millerite (NiS) (R3m) / rev-vdW-DF2 / spin magnetic moment of Ni 0.00 μ_B [experiment: NiS (hexagonal, P63/mmc): ordered moment = 1.7 μB (for Ni, neutron diffraction)]
inverse spinel NiFe2O4 (Imma) / revPBE / spin magnetic moment of Ni 1.42 μ_B / spin magnetic moment of Fe 3.60 μ_B [experiment: NiFe2O4 (Fd-3m): ordered moment = 2.22 μB (for Ni, octahedral site, neutron diffraction); NiFe2O4 (inverse spinel, Fd-3m): ordered moment = 4.73 μB (for Fe, octahedral B site, neutron diffraction)]
Ta2NiBa3O9 (P-3m1) / HSEsol / spin magnetic moment of Ni 1.73 μ_B
Ni3TeO6 (R3) / HSEsol / spin magnetic moment of Ni 1.70 μ_B [experiment: ordered moment = 1.93 μB (for Ni, 1.5 K, neutron powder diffraction)]
Ni13Nd3B2 (P6/mmm) / revTPSS (remark: 4f moments left out) / spin magnetic moment of Ni 0.33 μ_B
transjordanite (Ni2P) / r2SCAN+rVV10 / spin magnetic moment of Ni 0.00 μ_B
Ni31Si12 (P321) / rev-vdW-DF2 / spin magnetic moment of Ni 0.00 μ_B
Heusler GaVNi2 / r2SCAN0 / spin magnetic moment of Ni 1.08 μ_B / spin magnetic moment of V 1.94 μ_B